Computed values

Crystal	Symmetry	Case	Functional	Remark	Result	lab value
Ca₃Mg₄(110)	I4/mmm	7.9 Å thin film	DFT (PBEsol)	-	work function 3.2 eV	-
Hf2VCN2	P3m1	Ta substituting for Hf (next to 6 N), 1 in 8	r2SCAN meta-GGA	doubtful: the cells may differ in a second way, such as a distortion that only some of them made, so their differences needn't come from the stated change	lattice constant a 3.156 Å; lattice constant c 7.541 Å; mean distance from the doped site to its 6 nearest neighbours 2.212 Å; change in volume per atom -0.816 %	-
stannite Cu2ZnSiS4	I-42m	Cl substituting for S, 1 in 16	r2SCAN meta-GGA	doubtful	substitution energy 2.0 eV	-
SrZnCl₄	C2/c	-	mTASK	-	calculated widest gap near the Fermi level 7.080 eV; calculated gap between filled and empty levels 7.080 eV	-
NaReF₆(001)	Fm3̄m	12.6 Å thin film	DFT (PBEsol)	-	work function 5.8 eV	-
Zr₃GeSi	C2/m	indium replacing silicon, 1 out of 6	r2SCAN meta-GGA	-	substitution energy 1.9 eV	-
calcium metastannate	R3̄	platinum replacing calcium, 1 out of 6	r²SCAN+D3(BJ)	-	calculated widest gap near the Fermi level 1.420 eV; calculated gap between filled and empty levels 1.420 eV	undoped CaSnO3 (R-3): band gap = 4.4 eV (powder, optical absorption)
distrontium copper trioxide	Immm	vanadium replacing strontium, 1 out of 10	r2SCAN meta-GGA	-	spin polarisation near the Fermi level -48.73 %; net spin moment of the cell 2 μB; largest spin moment on one atom 0.504 μB	-
Pd₁₂Au₃Bi	P4/mmm	silver replacing palladium (site 3 of 5), 1 out of 24	SCAN+rVV10	-	density of states within about 0.4 eV of the Fermi level 1.008 states/eV per atom	-
SiGeS₄	I4₁/a	-	MACE-MPA-0+D3(BJ) (machine-learned potential)	-	shear modulus (Hill average) 12.96 GPa; Young's modulus (Hill average) 32.69 GPa; highest zone-centre vibration of the computed cell 531.2 cm⁻¹; energy of mixing from GeS2 and SiS2 in the P42/nmc structure -10.78 meV/atom; Poisson's ratio (Hill average) 0.261	-
CaLaAgSi₃	Fmmm	arsenic replacing silicon (site 1 of 2), 1 out of 12	r2SCAN meta-GGA	-	substitution energy -0.2 eV	-
6R-tantalum(IV) selenide	-	iodine replacing selenium (site 3 of 4), 1 out of 16	DFT-LDA	doubtful: it includes the strain energy of another functional's geometry	substitution energy -0.1 eV	-
GdCu	Pm-3m	(110) surface, 7.3 Å film	HSE06 hybrid DFT	-	density of states within about 0.2 eV of the Fermi level 0.724 states/eV per atom; spin polarisation near the Fermi level 9.95 %; largest spin moment on one atom 7.455 μB	-
Al₂Te₅	C2/m	two-dimensional structure, number of layers: 1	rVV10	-	ionization potential 5.1 eV	-
IrRhNi₂	I4̄m2	gold replacing iridium, 1 out of 9	HSE06 hybrid DFT	-	density of states within about 0.4 eV of the Fermi level 0.766 states/eV per atom	-
NaSbSeS	P2/m	-	r2SCAN meta-GGA	-	energy of formation -0.7 eV per atom	-